Computed values

PBEsol predicts that NbMoGe2Si2 in F222 has a computed bandgap of 0.00 eV.

PBEsol predicts that Ag2InGaSe4 in I-4 (remark: doubtful: the gap is so narrow that the bands may be crossed or inverted) has a computed bandgap of 0.05 eV. In the lab, AgGa0.5In0.5Se2 (alloy, I-42d) shows a band gap of 1.4 eV (optical transmission edge).

r2SCAN gives Ru2CoPdSi8 in R-3m a density of electronic states g(E) within roughly 0.4 eV on either side of the Fermi level of 0.381 states/eV per atom.

r2SCAN predicts that CsCrW2O8 in Pccm has a net magnetization of 0.25 Bohr magnetons per atom.

CHGNet 0.3.0+D3(BJ) (machine-learned potential) predicts that GaBNP in P-6m2 (-2.4% biaxial strain in the (0001) plane) has a strain-induced change in total energy of 24.70 meV/atom and a mean in-plane stress σ_∥ (positive = tensile) of -11.88 GPa.

LDA gives rock-salt ZrN in Fm-3m a mass density of 7.516 g/cc, a nearest-neighbor distance averaged over all atoms of 2.265 angstrom, a lattice constant a of 4.531 angstrom and a mean distance between the zirconium site and the 6 closest atoms of 2.265 angstrom. Measurements on it find a density of 7.09 g/cm³ (fcc) and a = 4.576 Å (cubic, powder).

PET-OMat-S (machine-learned potential) gives CdSnSb2 in P3m1 (at 3 GPa) a V/N of 33.9 A^3/atom.

EAM (force field) gives auricupride (AuCu3) a softest optical mode frequency at q = 0 (negative if unstable) of 122.6 cm-1.